DFT results

As measured, undoped ZnSnO3 (R-3) has an optical gap of 3.7 eV (at an unstated temperature, by optical absorption).
Q: What does mBJ give for aluminum substituting for tin in rhombohedral ZnSnO₃ (zinc metastannate) (space group R32) (1 in 8)?
A: The theoretical widest gap near the Fermi level is 2.468 eV and the theoretical gap between filled and empty levels is 0.000 eV.